Bi₂Te₃ in #166; PET-MAD-S 1.6+D3(BJ) (machine-learned potential); volume: 35 Å³ per atom; vs experiment: volume 33.87 Å³/atom (diffraction)
C₃N₈Si₃ in #6; SevenNet-l3i5 (machine-learned potential); volume: 8 Å³ per atom
ordered Sn₀.₁₂₅Ge₀.₁₂₅Si₀.₇₅O₂ in #5; MACE-MPA-0 (machine-learned potential); volume: 17 Å³ per atom
ordered PtSe₀.₅S₀.₅Te in #156; PBE+D3(BJ); volume: 21 Å³ per atom
PdWO4 in Cmmm; rev-vdW-DF2; volume: 13 Å³ per atom
ordered Zr₀.₅Hf₀.₂₅Ti₀.₂₅GeSi in #5; DFT-PBEsol; volume: 16 Å³ per atom
TlGaSeTe in Fmmm; DFT-PBEsol; volume: 28 Å³ per atom
ScCdInC2 in P-4m2; MACE-MPA-0 (machine-learned potential); volume: 18 Å³ per atom
Ba₂Cl₆Sr in #189; DFT-PBEsol; volume: 27 Å³ per atom
ordered ZnTe₀.₂₅S₀.₇₅ in #215; Stillinger-Weber (force field); volume: 22 Å³ per atom
C₅Ta₄W in #71; DFT-PBEsol; volume: 11 Å³ per atom
AlAsPSc in #31; DFT-PBEsol; volume: 22 Å³ per atom
ordered ZnS₀.₅Se₀.₅ in #8; DFT-PBEsol; volume: 21 Å³ per atom
C54 TiSi2 in Fddd; MACE-MPA-0 (machine-learned potential); volume: 14 Å³ per atom; vs experiment: volume 14.14 Å³/atom (diffraction)
ordered Na₀.₅Li₀.₅Ge₂N₃ in #8; DFT-r2SCAN; volume: 12 Å³ per atom
Al₂CeGa₂ in #139; PET-OMat-S (machine-learned potential); volume: 20 Å³ per atom